Calculated properties

At the GGA-PBEsol level, TiNbCo3Al3 (P-4m2) shows a volume of 13.2 Å³ per atom.

According to SevenNet-l3i5 (machine-learned potential), Li4TiS3O (Cmc21) has a volume of 16.9 Å³ per atom.

At the r²SCAN level, GeSi2C3 (P63mc) shows a volume of 10.8 Å³ per atom.

At the MACE-MPA-0 (machine-learned potential) level, RuCoNiAl3 (P4mm) shows a volume of 12.5 Å³ per atom.

At the PET-OMat-S (machine-learned potential) level, HfZrN2 (P-6m2) shows a volume of 12.2 Å³ per atom.

At the GGA-PBE level, Mg2LaTaO6 (C2/m) shows a volume of 13.8 Å³ per atom.

At the SevenNet-0 (machine-learned potential) level, ScGaAl2As4 (P4/mmm) shows a volume of 19.5 Å³ per atom.

According to MACE-MPA-0 (machine-learned potential), AlBAs2 (R3m) has a volume of 19.0 Å³ per atom.

At the GGA-PBEsol level, BaPbZr2O6 (Pmm2) (+0.5% uniaxial strain along [010]) shows a volume of 14.6 Å³ per atom.

According to GFN1-xTB (tight binding), In2Ga2N3As (P3m1) (at 3 GPa) has a volume of 15.7 Å³ per atom.

According to GGA-PBEsol, GaVC2 (P63mc) has a volume of 12.1 Å³ per atom.

At the DFT-LDA level, IrPdSi2 (Pmn21) shows a volume of 14.0 Å³ per atom.

At the MACE-MPA-0 (machine-learned potential) level, SrPbZr2O6 (P4/mmm) shows a volume of 14.8 Å³ per atom.

According to PBE+D3(BJ), Ge3Si (P3m1) has a volume of 22.3 Å³ per atom.

When Pb2O3 (P21/c) is measured, the volume is 15.28 Å³/atom (diffraction). According to rev-vdW-DF2, dilead trioxide (Cmcm) has a volume of 15.5 Å³ per atom.

Experiment gives unstrained Co (Fm-3m) a volume of 11.13 Å³/atom (diffraction). At the GGA-PBEsol level, fcc cobalt metal (+2.4% biaxial strain in the (001) plane) shows a volume of 10.6 Å³ per atom.

At the GGA-PBE level, Na3Cu5O4 (Cm) (-0.8% biaxial strain in the (001) plane) shows a volume of 14.3 Å³ per atom.

When CoFe (Pm-3m) is measured, the volume is 11.66 Å³/atom (diffraction). According to GGA-PBE, CsCl-type CoFe has a volume of 11.6 Å³ per atom.

When BaSb2O6 (P-31m) is measured, the volume is 15.59 Å³/atom (294 K, diffraction). At the GGA-PBEsol level, barium metaantimonate (P-31m) shows a volume of 15.9 Å³ per atom.

According to GGA-PBE, Rb2WF4Cl2 (P4/mmm) has a volume of 22.7 Å³ per atom.

At the GGA-PBE level, Cu2SSe (P3m1) (at 5 GPa) shows a volume of 17.6 Å³ per atom.

According to PBE+D3(BJ), Cs2ClBr (P4/mmm) has a volume of 37.6 Å³ per atom.

According to PET-OMat-S (machine-learned potential), Hf2ZrNbO8 (Pmm2) (+1% biaxial strain in the (001) plane) has a volume of 11.4 Å³ per atom.

Experiment gives Pd (Fm-3m) a volume of 14.71 Å³/atom (diffraction). According to r²SCAN, palladium (Fm-3m) has a volume of 15.1 Å³ per atom.

At the GGA-PBE level, NiCu (P-6m2) shows a volume of 11.4 Å³ per atom.

According to rSCAN, NaLaTi2S6 (Amm2) has a volume of 21.7 Å³ per atom.

According to GGA-PBEsol, TbCdAs (P-6m2) has a volume of 22.5 Å³ per atom.

At the GGA-PBE level, Ti3Pd4NiSi8 (Pm) shows a volume of 14.7 Å³ per atom.

Measurements on CrN (Fm-3m) find a volume of 8.92 Å³/atom (diffraction). According to MACE-MPA-0 (machine-learned potential), chromium(III) nitride (I4/mmm) has a volume of 8.7 Å³ per atom.

According to MACE-MPA-0+D3(BJ) (machine-learned potential), LiSbO2 (P4mm) (remark: doubtful: it relaxed to a cell whose proportions differ from the given one's by over 8%) has a volume of 15.1 Å³ per atom.

At the PET-OMat-S (machine-learned potential) level, Nb3Ti2Ge3 (P63/mcm) shows a volume of 16.4 Å³ per atom.

According to GGA-PBEsol, Pb2SnTiO6 (P4mm) (+2% biaxial strain in the (001) plane) has a volume of 13.4 Å³ per atom.